Computed values

DFT (PBEsol) run on orthorhombic calcium vanadium nickel antimonide (CaVNiSb2) (F222) finished: atomic volume = 21 Å³/atom
SG4 run on hexagonal AsC2SbZr4 (P-6m2) finished: atomic volume = 17 Å³/atom
rMS-RPBEl run on α-Co (P63/mmc) finished: atomic volume = 11 Å³/atom; vs expt.: volume = 11.08 Å³/atom (diffraction)
HSE06 hybrid DFT run on CdO (Fm-3m), -2.4% uniaxial strain along [001] finished: atomic volume = 13 Å³/atom; vs expt.: unstrained CdO (Fm-3m): volume = 12.94 Å³/atom (diffraction)
PBEsol+U run on hexagonal scandium lithium oxide (ScLiO2) (P63/mmc) finished: atomic volume = 12 Å³/atom
HSE06 hybrid DFT run on tetragonal Y3Pt2Zn intermetallic (P4/mmm) finished: atomic volume = 22 Å³/atom
r2SCAN meta-GGA run on rhombohedral CaY2Al9 intermetallic (R-3m) finished: atomic volume = 20 Å³/atom
optB88-vdW run on orthorhombic molybdenum telluride (MoTe2) (Pnnm) finished: atomic volume = 25 Å³/atom; vs expt.: MoTe2 (P63/mmc): volume = 24.96 Å³/atom (diffraction)
r2SCAN+D3(BJ) run on triclinic SSe3Zr2 (P1) finished: atomic volume = 25 Å³/atom
DFT (PBEsol) run on orthorhombic In4OSTe4 (Imm2) finished: atomic volume = 39 Å³/atom
r2SCAN meta-GGA run on hexagonal lanthanum copper silicide (La2CuSi3) (P-6m2) finished: atomic volume = 21 Å³/atom
PET-MAD-S 1.6 (machine-learned potential) run on rhombohedral sodium lithium aluminum oxide (NaLiAl2O4) (R-3m), 1/1 superlattice finished: atomic volume = 9 Å³/atom
MS0 run on FrRb2Ag3Bi2 (R-3m) finished: atomic volume = 37 Å³/atom
GFN1-xTB (tight binding) run on zinc-blende InP (F-43m), under biaxial strain of -0.75% in the (110) plane finished: atomic volume = 26 Å³/atom; vs expt.: unstrained InP (F-43m): volume = 25.27 Å³/atom (diffraction)
MACE-MPA-0 (machine-learned potential) run on rhombohedral As3Ga4InP2 (R3m) finished: atomic volume = 24 Å³/atom
Stillinger-Weber (force field) run on ZnHgSeTe (P3m1), -3% biaxial strain in the (001) plane finished: atomic volume = 27 Å³/atom
SCAN+rVV10 run on SnSiGe2 (Pmm2), -2.4% uniaxial strain along [100] finished: atomic volume = 24 Å³/atom
r2SCAN meta-GGA run on monoclinic scandium indium aluminum nitride (Sc2InAlN4) (Pm), uniaxially strained by +2% along [010] finished: atomic volume = 14 Å³/atom
HSE06 hybrid DFT run on cubic cesium silver iridium chloride (Cs2AgIrCl6) (Fm-3m) finished: atomic volume = 27 Å³/atom
vdW-DF3-opt2 run on A15 AuNb3, under biaxial strain of -0.5% in the (110) plane finished: atomic volume = 17 Å³/atom; vs expt.: unstrained AuNb3 (Pm-3n): volume = 17.66 Å³/atom (diffraction)
vdW-DF run on orthorhombic AsGe2PRu4Y2 (Amm2) finished: atomic volume = 18 Å³/atom
r2SCAN meta-GGA run on hexagonal tantalum molybdenum indium carbide (TaMoInC) (P-6m2) finished: atomic volume = 15 Å³/atom
DFT (PBEsol) run on Au2Mn (C2/m) finished: atomic volume = 16 Å³/atom
r2SCAN+rVV10 run on monoclinic chromium copper telluride (CrCuTe4) (P2/m) finished: atomic volume = 26 Å³/atom